SC16 GaAs, +1.5% biaxial strain in the (111) plane; r2SCAN; volume: 22 A^3/atom; vs observed: unstrained GaAs (F-43m): volume 22.59 Å³/atom (diffraction)
Mg2Y3Sc in P4/mmm, +1.5% uniaxial strain along [100]; PBEsol; wavenumber of the lowest-lying optical phonon at the Brillouin zone centre (negative if imaginary): 72.53 cm-1
Ba4Li3AgAs4 in Imm2, on the lattice of Ba4Li3AgP4; HSE06; computed E$_{g}$^dir: 1.365 eV
cubic Rb$_{2}$MgCdF$_{6}$ in Fm$\bar{3}$m; r2SCAN; volume: 15 A^3/atom